Compound; Symmetry; measured; Functional; Remark; Result
InO2H2F; #9; -; r²SCAN; -; magnetic moment 0.0 μB/atom
CuGd; #221; -; r²SCAN; -; "largest local moment 7.19 μB; magnetization 0.00 T; modulus of the electron spin polarization P(E_F) 0.0 %; energy of the lowest non-ferromagnetic order relative to the ferromagnetic state -52 meV per magnetic atom"
Ge–35% Si alloy with Ga and Sn concentrations of 10^20.12 and 10^20 cm⁻³ respectively, grown at 550 °C and a hydrogen partial pressure of 10^0 bar; -; -; r²SCAN; an upper limit; log₁₀ of the concentration of compensating charges in cm⁻³ 12
YAgSe2; Pnma; -; r²SCAN+rVV10, harmonic; -; "r2SCAN wavenumber of the lowest Γ-point optical phonon (negative when imaginary) 29 cm-1; max. phonon frequency at q = 0 (r2SCAN, without NAC) 240 cm-1; r2SCAN frequency of the softest cell-doubling mode (imaginary shown as negative) 21 cm-1; max. imag. phonon freq. (r2SCAN, listed as negative, 0 if none) 0 cm-1; highest phonon frequency calculated with r2SCAN 243 cm-1; mean vibrational frequency from the r²SCAN functional 121 cm-1"
RhAg3Cl6; #163; -; r²SCAN; -; enthalpy of formation -0.7 eV/atom
B2 MgSc; -; -; r²SCAN; -; "mass density 2.47 g cm⁻³; E_coh per atom 2.91 eV/atom; total density of states (TDOS) at E_F 1.013 per eV per atom"
PuNi3-type Co3Gd; -; saturation moment per atom = 0.55 μB; r²SCAN; -; "largest local moment 7.39 μB; magnetization 0.62 T; modulus of the electron spin polarization P(E_F) 56 %; energy of the lowest non-ferromagnetic order relative to the ferromagnetic state -92 meV per magnetic atom"
ZnCdBaF6; #63; -; r²SCAN; -; "mass density 5.67 g cm⁻³; energy relative to the most stable decomposition products 41 meV atom⁻¹; E_coh per atom 4.16 eV/atom"
In4Rh4Y; #166; -; r²SCAN; -; cell volume per atom 19 Å3/atom
dilute Ga in Cu (550 °C, +0.4 GPa); -; -; PBEsol barriers and modes in the five-frequency model; positive pressure is hydrostatic tension; decimal logarithm of the solute diffusion coefficient in square centimetres per second -13.93
FeSi53; #216; -; r²SCAN; -; enthalpy of formation 0.0 eV/atom
Bi2BaO6; #162; band gap = 2.6 eV (powder, 295 K, diffuse reflectance); r²SCAN; -; calculated bandgap 1.9 eV